| Crystal | Symmetry | Theory | Result | lab value |
|---|---|---|---|---|
| AgAlO$_{8}$Si$_{3}$ | P$\bar{1}$ | r2SCAN shifted to the HSE06 gap | onset of direct absorption at 1 per μm 6.43 eV; theoretical onset above band gap 1.58 eV; onset of direct absorption at 10 per μm 7.84 eV; direct absorption at 589 nm 0.00 per μm; efficiency of an ideal solar cell 0.5 μm thick by direct absorption 0.0 % | - |
| NbS$_{3}$ | Cmcm | HSE | theoretical band gap 0.00 eV | NbS3 (type II, P21/m): band gap = 0.38 eV (Peierls (CDW) gap 2Δ, below the Peierls transition, resistivity) |
| O$_{6}$Rb$_{2}$TeZn$_{2}$ | C2/m | HSE | theoretical band gap 3.92 eV | - |
| Br$_{3}$RbV | P6$_{3}$cm | r2SCAN+U+rVV10 | volume 29.6 Å³/atom | volume = 29.30 Å³/atom (diffraction) |